Simulation summary

PET-OMat-S (machine-learned potential) gives hexagonal VBaS3 in P6_3/mmc a volume of 22.4 Å³ per atom. In experiments on it, the volume is 21.97 Å³/atom (diffraction).

Stillinger-Weber (force field) gives ordered Cd0.5Hg0.5Te in P3m1 a volume of 33.8 Å³ per atom.

PBE0@PBE predicts that α-BeI2 in Ibam has a calculated band gap of 5.51 eV.

MACE-MPA-0+D3(BJ) (machine-learned potential) predicts that CsTlBrF2 in Imm2 (-1% uniaxial strain along [001]) has a volume of 27.7 Å³ per atom.

MACE-MPA-0 (machine-learned potential) gives Ta2ScLaS8 in Cm a volume of 24.3 Å³ per atom.

DFT-PBE gives ordered ZnS0.5Se0.5 in P-4m2 (+0.5% biaxial strain parallel to (001)) a hole mass (harmonic mean over directions) of 0.286 m_e, an energy relative to the unstrained cell of 0.184 meV/atom and a mean in-plane stress, positive in tension of 0.399 GPa.

DFT-PBEsol gives Cr2ZnO4 in I4_1/amd a density of 5.469 g/cm³, a mean distance to the nearest neighbour of 1.961 Å, a lattice constant a of 5.895 Å, a lattice constant c of 8.156 Å and a mean distance from the Cr site to its 6 nearest neighbours of 1.981 Å. Measurements on it find a = 5.888, c = 8.309 Å (5.4 K, synchrotron X-ray powder diffraction). Measurements on Cr2ZnO4 (cubic, Fd-3m) find a density of 5.3 g/cm³ (288 K).

LAK predicts that B20 NiSi in P213 (remark: doubtful: it includes the strain energy of another functional's geometry) has an energy relative to the Pnma structure of 73.85 meV/atom.

DFT (r2SCAN) gives WSnO5 in Pm (+2.25% biaxial strain parallel to (010)) (remark: doubtful) an energy relative to the unstrained cell of 12.28 meV/atom.

DFT-PBEsol predicts that Al5Mg2 in I4/mmm has a lattice constant a of 2.927 Å, a lattice constant c of 28.94 Å, a density of 2.459 g/cm³, a mean distance to the nearest neighbour of 2.873 Å, a shortest distance from Mg to its first shell of neighbours of 2.927 Å and a longest distance from Mg to its first shell of neighbours of 3.007 Å.

PET-OMat-S (machine-learned potential) gives ZrHf2TiSi4 in Pmmm a formation energy of -0.48 eV per atom.

PET-MAD-S 1.6 (machine-learned potential) predicts that In2BN2As in Imm2 (remark: without LO-TO splitting) has a highest zone-center phonon frequency of 928 cm⁻¹.

HSE06@PBE predicts that pyrargyrite (Ag3SbS3) has a calculated smallest direct gap of 1.847 eV.

optB88-vdW gives AgLiCl2 in R3m a formation energy of -1.33 eV per atom.

PBE0@PBE predicts that InYAg2S4 in I-4 has a calculated band gap of 3.23 eV.

DFT-PBEsol predicts that Al2Nb3HfC2 in P3m1 has a density of states within about 0.2 eV of the Fermi level of 0.371 states/eV per atom.